First-principles data

| Crystal | Space group | System | experiment | Method | Remark | Calculated band-gap energy [eV] |
|---|---|---|---|---|---|---|
| AuIn$_3$ | Immm | - | - | r2SCAN+rVV10 | - | 0.00 |
| SnSi$_4$Ge$_5$ | I$\bar{4}$m2 | - | - | HSE | - | 0.89 |
| LaHfNO2 | Pmma | at 12 GPa | LaHfNO2 (Pnma) at ambient pressure: band gap 3.35 eV | PBE0@PBE | - | 3.20 |
| BAlSb$_2$ | P$\bar{4}$m2 | +2.4% axial strain in the [110] direction | - | GGA-PBEsol | - | 0.00 |
| MnFe$_3$Pt$_4$ | I4/mmm | - | - | GGA-PBE | not the ground state | 0.00 |
| SiO$_2$ | C2 | - | SiO2 (phase not stated): band gap 9.0 eV (indirect) | HSE06@PBE | - | 7.54 |
| BaSrTi2O6 | P4/mmm, No. 123 | using the BaSrHf2O6 cell parameters | Ba0.5Sr0.5TiO3 (alloy, Pm-3m): optical gap 3.96 eV (film) | revPBE | - | 1.56 |
| TiGeO$_4$ | P2$_1$/c | at the lattice parameters of SnGeO$_4$ | - | LAK | - | 1.89 |
| Sc$_6$InN$_7$ | R$\bar{3}$m | - | - | LDA | - | 0.16 |
| rock-salt TlCl | - | at the lattice parameters of KCl | unstrained TlCl (Pm-3m): band gap 3.22 eV (indirect) | HSEsol | - | 2.62 |
| Hf3ZrO8 | P-42m | +2% biaxial strain in the (001) plane | - | LAK | - | 4.71 |
| Nb$_2$WMoSe$_8$ | Pmm2 | - | - | GFN1-xTB (tight binding) | - | 0.00 |
| wurtzite CuI | - | +3% axial strain along [0001] at fixed cross-section | unstrained CuI (F-43m): band gap 2.95 eV (298 K) | PBEsol0 | - | 2.37 |
| Lu$_4$ScGaAl$_2$O$_{12}$ | R3 | -1.2% axial strain in the [1$\bar{1}$00] direction | - | GGA-PBEsol | - | 3.65 |
| HfPtSe$_4$ | C2/m | - | - | HSE | - | 0.55 |
| Mg4In2SbAs | P4/mmm | - | - | revPBE | - | 0.00 |